DFT results

In the lab, unstrained FeGe (P6/mmm) shows an ordered moment of 1.6 μB (single crystal, for Fe, 4.2 K, single-crystal neutron diffraction). hexagonal FeGe (P6/mmm) (+1.2% shear strain between [0001] and [1-100]) was studied in WC, where its density of states within about 0.2 eV of the Fermi energy equals 0.752 states/eV per atom, its degree of spin polarisation around E_F equals -55.70 % and its maximum spin magnetic moment on a single atom equals 1.349 μ_B.
Within DFT (LDA), Pb4C3Ge (P-43m) is found to have a density of states within about 0.2 eV of the Fermi energy of 0.072 states/eV per atom, a shear modulus (VRH average) of 52.30 GPa, a VRH Young's modulus of 130.5 GPa, a C11 of 136.0 GPa, a C12 of 61.43 GPa and a C44 of 65.59 GPa.
Within revPBE, CuGaOSe (R3m) (at 6 GPa) is found to have a density of states within about 0.2 eV of the Fermi energy of 0.370 states/eV per atom and a mean Fermi velocity ⟨v_F⟩ of 3.062 10⁵ m/s.
TiVO4 (Cmmm) was studied in WC, where its density of states within about 0.2 eV of the Fermi energy equals 0.466 states/eV per atom, its degree of spin polarisation around E_F equals 99.49 % and its maximum spin magnetic moment on a single atom equals 0.910 μ_B.
SnSiC2 (Pmm2) was studied in rSCAN, where its density of states within about 0.2 eV of the Fermi energy equals 0.312 states/eV per atom and its mean Fermi velocity ⟨v_F⟩ equals 6.663 10⁵ m/s.
Within LAK, CuPdNiGa (F-43m) (at 10 GPa) is found to have a density of states within about 0.2 eV of the Fermi energy of 0.498 states/eV per atom and a mean Fermi velocity ⟨v_F⟩ of 5.854 10⁵ m/s.
TiCrC (P3m1) was studied in DFT-PBE, where its density of states within about 0.2 eV of the Fermi energy equals 0.841 states/eV per atom, its mean Fermi velocity ⟨v_F⟩ equals 1.754 10⁵ m/s, its degree of spin polarisation around E_F equals -16.70 % and its maximum spin magnetic moment on a single atom equals 0.481 μ_B.
Within DFT-r2SCAN, Ge2PbC3 (P3m1) (-2.25% uniaxial strain along [0001]) is found to have a density of states within about 0.2 eV of the Fermi energy of 0.091 states/eV per atom, an E(ε) − E(0) of 6.097 meV per atom and a uniaxial normal stress (compression negative) of -6.378 GPa.
NbSiC2 (P63mc) (at 20 GPa) was studied in optB88-vdW, where its density of states within about 0.2 eV of the Fermi energy equals 0.450 states/eV per atom.
monoclinic cobalt monogermanide (-1.6% biaxial strain in the (001) plane) was studied in DFT-PBEsol, where its density of states within about 0.2 eV of the Fermi energy equals 0.538 states/eV per atom, its E(ε) − E(0) equals 7.078 meV per atom and its ⟨σ_∥⟩ (tension positive) equals -5.439 GPa.
Within WC, ScAuSi (P-6m2) (-1.5% biaxial strain in the (0001) plane, other dimensions held) (remark: doubtful: the average over energy may be far from the value at the Fermi level itself, and can even change the other way) is found to have a density of states within about 0.2 eV of the Fermi energy of 0.365 states/eV per atom.
Li4In2GaAs (R-3m) (+0.8% uniaxial strain along [11-20]) was studied in DFT-PBEsol, where its density of states within about 0.2 eV of the Fermi energy equals 0.285 states/eV per atom, its E(ε) − E(0) equals 0.133 meV per atom and its uniaxial normal stress (compression negative) equals 0.321 GPa.